AlLiN8Si3W2 in Pm, no. 6
functional: HSE06
computed band gap: 2.20 eV

Zn3BeSe4 (zinc beryllium selenide) in P-43m, no. 215
functional: HSE06
computed band gap: 2.99 eV

RaSiO3 in P63/mmc
functional: r2SCAN
computed band gap: 5.34 eV

AsBiO3 in P-1, no. 2
functional: DD-RSH-CAM with spin-orbit coupling
computed band gap: 3.71 eV

SrCdO2 in Fd-3m
functional: HSE06
computed band gap: 3.16 eV

CoAlO3 (cobalt aluminum oxide) in R3c, no. 161
functional: DD-r²SCANH
computed band gap: 3.83 eV

AlAuSiTe4 in I-4, no. 82
functional: HSE06+D3
computed band gap: 1.17 eV

Ag2BeSiTe4 in I-42m, no. 121
functional: HSE06+D3
computed band gap: 0.88 eV

BiAl2S4 (bismuth aluminum sulfide) in P4/nnc, no. 126
functional: DD-r²SCANH with spin-orbit coupling
computed band gap: 2.81 eV

MgN4SiW in R-3, no. 148
functional: HSE06
computed band gap: 2.74 eV

AgCuO2 (silver copper oxide) in R-3m, no. 166
functional: r²SCAN+U
computed band gap: 0.28 eV

GeS4Si in I-4, no. 82
functional: HSE06
computed band gap: 3.64 eV

TaReO6 (tantalum rhenium oxide) in P1, no. 1
functional: HSE06
computed band gap: 3.28 eV

Sn3WO6 (tin tungsten oxide) in P2_1/m, no. 11
functional: HSE06
computed band gap: 3.28 eV

GeMnO4 in P2/c, no. 13
functional: r2SCAN
computed band gap: 1.78 eV

Pb2ThZrO6 (lead thorium zirconium oxide) in P4bm, no. 100
functional: HSE06
computed band gap: 3.53 eV

Cs2O3SW in P-3, no. 147
functional: HSE06
computed band gap: 4.40 eV

BF3 in Pm-3m
functional: HSE06
computed band gap: 7.96 eV

MoS2Se2W in P-6m2, no. 187
functional: HSE06+D3
computed band gap: 1.22 eV
experiment: MoS2Se2W (alloy, P63/mmc): optical gap 1.74 eV (nanostructure, UV-Vis absorbance)

ScMgBe2B8 (scandium magnesium beryllium boride) in Amm2, no. 38
functional: r2SCAN
computed band gap: 0.00 eV

GeHY in Cmcm, no. 63
functional: vdW-DF-cx
computed band gap: 0.00 eV

Ge2N2Te in Cmc2_1, no. 36
functional: G0W0 with spin-orbit coupling
computed band gap: 1.78 eV

Na2Si2O5 (sodium disilicate) in P2_1/c, no. 14
functional: HSE06
computed band gap: 6.38 eV

Sr4Bi2Te (strontium bismuth telluride) in I-42d, no. 122
functional: HSE06
computed band gap: 1.53 eV

Pa-Mn compound PaMn2 in P6_3/mmc, no. 194
functional: r2SCAN
computed band gap: 0.00 eV

Ba2CeO4 (barium cerium oxide) in Pbam, no. 55
functional: HSE06
computed band gap: 4.10 eV

Pd3SnO8 (palladium tin oxide) in P2/m, no. 10
functional: HSE06
computed band gap: 2.09 eV

YAu8Sc7S16 (yttrium gold scandium sulfide) in Pm, no. 6
functional: r²SCANh
computed band gap: 2.40 eV

Pb2PoTe in I4_1/amd, no. 141
functional: r²SCAN+rVV10
computed band gap: 0.77 eV

2H-CuGaO2 in P63/mmc
functional: DD-r²SCANH with spin-orbit coupling
computed band gap: 2.84 eV
experiment: CuGaO2 (phase not stated): optical gap 3.6 eV (direct absorption edge, at F and L points)

PdO2 (palladium dioxide) in Pnnm, no. 58
functional: HSE06
computed band gap: 1.42 eV

Al5As4IrTe2 in P4_2/mmc, no. 131
functional: HSE06
computed band gap: 0.51 eV